{"formula": "PrB6", "sg": "No. 221", "xc": "HSEsol", "volume [Å³ per atom]": 10, "experiment": "volume 10.00 Å³/atom (diffraction)"}
{"formula": "monoclinic NiP2", "xc": "DFT (r2SCAN)", "cohesive energy [eV per atom]": 4.22}
{"formula": "K2Mo2O7", "sg": "No. 2", "xc": "PBE+U", "static permittivity": 12, "experiment": "static permittivity 9.8 (ceramic, microwave, cold sintered, 94.1% dense)"}
{"formula": "wolframite-type MnWO4", "case": "geometry: r2SCAN-rVV10", "xc": "hybrid DFT (HSE06)", "remark": "on the structure from r²SCAN+rVV10", "electronic permittivity": 5.01, "experiment": "electronic permittivity 5.48 (monoclinic wolframite-type, single crystal, along b, 10 K, polarized infrared reflectivity)"}
{"formula": "monoclinic Cu2GeS3", "xc": "r²SCAN-L", "lattice constant a [Å]": 6.448, "lattice constant b [Å]": 11.266, "lattice constant c [Å]": 6.474, "cell angle β [degrees]": 108.99, "experiment": "a = 6.439, b = 11.316, c = 6.416 Å (powder XRD, on the paper's own axes)"}
{"formula": "C15 ZrFe2", "sg": "No. 227", "xc": "revTPSS", "volume [Å³ per atom]": 14, "experiment": "volume 14.83 Å³/atom (diffraction)"}
{"formula": "Sr3Cu2Sc2O5S2", "sg": "I4/mmm", "xc": "BLYP", "calculated band gap [eV]": 1.5, "experiment": "band gap 3.1 eV"}
{"formula": "beta-GaS", "xc": "PBE+D3", "static permittivity": 9, "experiment": "static permittivity 8.63 (average over crystal directions)"}